Simulation summary

When Ca₂Sc₃O₆ (C2/m) is calculated with HSE, the calculated bandgap energy is 0.00 eV.

We ran LAK on Ag3NO3Se (R3c) (+1.5% uniaxial strain along [1-100]) and found that its calculated bandgap energy is 1.03 eV.

We ran HSE on Ta₆W₅Nb (Immm) and found that its calculated bandgap energy is 0.00 eV.

We ran GLLB-SC on C₇H₉NO₂S (P1) and found that its calculated bandgap energy is 6.09 eV.

When YLuBi2 (P4/mmm) is calculated with HSE, the calculated bandgap energy is 0.00 eV.

When FeSbTe (P2₁/c) (+2.25% [100] uniaxial strain, lateral dimensions fixed) is calculated with HSE, the calculated bandgap energy is 0.74 eV.

When Ni₃In (P6₃/mmc) (biaxial ε_∥ = +1.5%, (0001) plane) is calculated with HSE, the calculated bandgap energy is 0.00 eV. Measurements on unstrained Ni3In (P63/mmc) find a band gap of 0 eV (a metal, no gap).

We ran DD-r²SCANH on CsRbCa₂Bi₂ (P4mm) and found that its calculated bandgap energy is 2.06 eV.

We ran LDA on SnMoS₂Se₂ (P3̄m1) and found that its calculated bandgap energy is 0.00 eV.

We ran WC on ScTiNi (P6̄2m) and found that its calculated bandgap energy is 0.00 eV.

We ran rev-vdW-DF2 on chlorine (P2₁/c) and found that its calculated bandgap energy is 2.07 eV.

We ran mBJ on H₄MnO₂Cl₂ (C2/m) (remark: not the ground state) and found that its calculated bandgap energy is 3.70 eV.